| Formula | Space group | Case | Theory | Remark | Highest phonon wavenumber at q = 0 (without LO–TO splitting) [cm^-1] | lab value |
|---|---|---|---|---|---|---|
| monoclinic ordered Mg0.4Zn0.6O | Cm, no. 8 | using the Cd2Zn3O5 cell parameters | GGA-PBEsol | without LO-TO splitting | 500 | - |
| cubic zirconium trialuminide | - | using the ZrPt3 cell parameters | PET-OMat-S (machine-learned potential) | without LO-TO splitting | 338 | - |
| monoclinic indium orthoniobate | - | 8 GPa | HSE | without LO-TO splitting | 860 | InNbO4 (P2/c) at ambient pressure: highest zone-centre phonon 817 cm⁻¹ (powder, Raman spectroscopy) |
| rhombohedral KNa2Au3SbP | R3m, no. 160 | biaxially strained by +1.6% in the (0001) plane | PET-OMat-S (machine-learned potential) | without LO-TO splitting | 320 | - |
| tetragonal YGa3N4 | I-42m, no. 121 | using the InGa3N4 cell parameters | r²SCAN+D3(BJ) | without LO-TO splitting | 692 | - |
| Hf2C | P-31m | - | PET-OMat-S (machine-learned potential) | without LO-TO splitting | 598 | - |
| cubic ScHfIrPd | F-43m, no. 216 | - | HSE | without LO-TO splitting | 237 | - |
| orthorhombic Sc6AlN7 | Immm, no. 71 | biaxially strained by +1.6% in the (001) plane | PET-OMAD-S (machine-learned potential) | without LO-TO splitting | 683 | - |
| BeCdGe2As4 | I-4 | - | PET-OMAD-S (machine-learned potential) | without LO-TO splitting | 487 | - |
| monoclinic CdHg2S3 | Cc, no. 9 | - | Stillinger-Weber (force field) | without LO-TO splitting | 362 | - |
| tetragonal TiCu3Al2 | P4/mmm, no. 123 | - | PET-OMat-S (machine-learned potential) | without LO-TO splitting | 292 | - |
| OsPt5 | Cmmm | - | r²SCAN | without LO-TO splitting | 188 | - |
| kesterite copper zinc tin selenide | - | 3 GPa | r²SCAN | without LO-TO splitting | 239 | Cu2ZnSnSe4 (I-4) at ambient pressure: highest zone-centre phonon 236 cm⁻¹ (powder, Raman) |
| tetragonal Ru4Al3Ge | P4/mmm, no. 123 | using the Fe4Al3Ge cell parameters | PET-OMat-S (machine-learned potential) | without LO-TO splitting | 417 | - |
| Tl2CdSnTe3Se | Cm | - | PET-MAD-S 1.6 (machine-learned potential) | without LO-TO splitting | 141 | - |
| AlP | P42/mnm | -1.5% uniaxial strain along [001] | r²SCAN | without LO-TO splitting | 473 | - |
| trigonal ZnHg5S2Te4 | P3m1, no. 156 | - | Stillinger-Weber (force field) | without LO-TO splitting | 326 | - |
| trigonal Co2Al3 | P-3m1, no. 164 | - | optB88-vdW | without LO-TO splitting | 375 | - |
| tetragonal TiAlC2 | P4/mmm, no. 123 | - | BEEF-vdW | without LO-TO splitting | 590 | - |
| YPd2CuGa2 | P-3m1 | - | PET-OMat-S (machine-learned potential) | without LO-TO splitting | 212 | - |
| tetragonal HfTiZnIn | P4mm, no. 99 | - | r²SCAN | without LO-TO splitting | 225 | - |
| rhombohedral FeAuF6 | R-3, no. 148 | biaxially strained by +1.6% in the (10-10) plane | GGA-PBEsol | without LO-TO splitting | 504 | - |
| ThCr2Si2-type SrCo2Si2 | I4/mmm | - | HSE | without LO-TO splitting | 407 | - |
| cubic SrCaSc4O8 | F-43m, no. 216 | biaxially strained by +1.5% in the (110) plane | HSE | without LO-TO splitting | 639 | - |